Simulation summary

formula  space group  system  method  remark  result  measured
Pt4Cu5Ge  P-1  neutral Pt vacancy (next to 8 Cu, 1 Ge and 3 Pt), 30-atom cell  r2SCAN meta-GGA  -  average DOS within approximately ±0.4 eV of the Fermi level 0.334 states/eV per atom  -
AuAl  P-6m2  Sn incorporated on the Al sublattice, 1 in 12  optB88-vdW  -  average DOS within approximately ±0.4 eV of the Fermi level 0.281 states/eV per atom  -
Rh12CoNi3  P4/mmm  Ir substituting for Rh (site 1 of 5), 8.33% Ir  DFT (PBEsol)  -  average DOS within approximately ±0.4 eV of the Fermi level 1.454 states/eV per atom; spin polarisation in the vicinity of the Fermi level -0.34 %; largest single-site spin moment (m_max) 1.546 μB  -
shandite-type Co3Sn2S2  -  -  WC  -  average DOS within approximately ±0.4 eV of the Fermi level 0.556 states/eV per atom; spin polarisation in the vicinity of the Fermi level 17.04 %; largest single-site spin moment (m_max) 0.344 μB  ordered moment 0.3 μB (rhombohedral shandite, for Co, earlier transport measurements as cited)
YCu3Ga2  P6/mmm  -  r2SCAN meta-GGA  -  average DOS within approximately ±0.4 eV of the Fermi level 0.427 states/eV per atom  -
W2Ir3RhAl2  I4mm  -  DFT (PBEsol)  -  average DOS within approximately ±0.4 eV of the Fermi level 0.313 states/eV per atom; G_VRH 173.2 GPa; Hill-averaged Young's modulus 433.3 GPa; maximum phonon frequency at Γ (simulation cell) 372.8 cm⁻¹; mixing energy relative to WRh2Al and WIr2Al in the P4/mmm structure -3.905 meV atom⁻¹; Poisson's ratio (Hill) 0.251  -
Ca4Co4B3C  I4mm  -  OFR2  -  average DOS within approximately ±0.4 eV of the Fermi level 0.469 states/eV per atom  -
Au3AgSn3  R-3  Zn incorporated on the Ag sublattice, 1 in 4  r2SCAN meta-GGA  -  average DOS within approximately ±0.4 eV of the Fermi level 0.348 states/eV per atom  -
BaCaMgZn  F-43m  neutral Mg vacancy, 32-atom cell  r2SCAN meta-GGA  -  average DOS within approximately ±0.4 eV of the Fermi level 0.845 states/eV per atom  -
Ga3NPSb  C2  -  HISS  -  average DOS within approximately ±0.4 eV of the Fermi level 0.071 states/eV per atom  -
YPd7  Fm-3m  -  GAM  doubtful  average DOS within approximately ±0.4 eV of the Fermi level 1.145 states/eV per atom  -
InSn  Pmmn  -  DFT-LDA  -  average DOS within approximately ±0.4 eV of the Fermi level 0.467 states/eV per atom  -
Ta5CrC6  P-1  neutral C vacancy (next to 1 Cr and 5 Ta), 36-atom cell  r2SCAN meta-GGA  -  average DOS within approximately ±0.4 eV of the Fermi level 0.301 states/eV per atom; spin polarisation in the vicinity of the Fermi level 7.10 %; net spin magnetic moment per cell 6.725 μB; largest single-site spin moment (m_max) 2.369 μB  -
AgGaAl5  P4/mmm  Cd incorporated on the Ga sublattice, 1 in 4  DFT (PBEsol)  -  average DOS within approximately ±0.4 eV of the Fermi level 0.406 states/eV per atom  -
MgAlB4  P6/mmm  -  MS-B86bl  -  average DOS within approximately ±0.4 eV of the Fermi level 0.105 states/eV per atom  -
Sc2Al  P63/mmc  -  DFT (PBEsol)  -  average DOS within approximately ±0.4 eV of the Fermi level 1.119 states/eV per atom  -